Simulation summary

| compound | space group | case | functional | remark | result | experiment |
|---|---|---|---|---|---|---|
| RuO2 | P42/mnm | - | DFT (PBE) | - | heat of formation -1.1 eV per atom | formation enthalpy = -313.5 kJ/mol (298.15 K, solid-electrolyte emf with measured heat capacities) |
| WSSe | - | sheet, -1.2% biaxial strain in its plane | WC | doubtful | electron affinity χ 4.0 eV | - |